Calculated properties

| Compound | Space group | System | Functional | Calculated band-gap energy [eV] | experimental value |
|---|---|---|---|---|---|
| rhombohedral VS2 | R3m, no. 160 | under uniaxial strain of -2.4% in the [1-100] direction | r2SCAN+rVV10 | 0.00 | - |
| rhombohedral YAlCO | R-3m, no. 166 | - | HSE06 | 1.34 | - |
| TiRh3 | Pm-3m | -3% uniaxial strain along [111] | BEEF-vdW | 0.00 | unstrained TiRh3 (Pm-3m): band gap 0 eV (a metal, no gap) |
| LaCu2Al3 | P6/mmm | - | LDA | 0.00 | - |
| hexagonal Ga2Sb | P6_3/mmc, no. 194 | under uniaxial strain of +2.4% in the [0001] direction | optB86b-vdW | 0.00 | - |
| hexagonal CdTe | - | - | DD-RSH-CAM | 1.78 | CdTe (P63mc): band gap 1.47 eV (film, UV-Vis absorption) |
| tetragonal Pd2PtAl | P4/mmm, no. 123 | - | PBEsol+SOC | 0.00 | - |
| tetragonal SiC | P4_2/mnm, no. 136 | -0.8% biaxial strain parallel to (001) | SCAN | 2.40 | unstrained SiC (phase not stated): band gap 3.2 eV |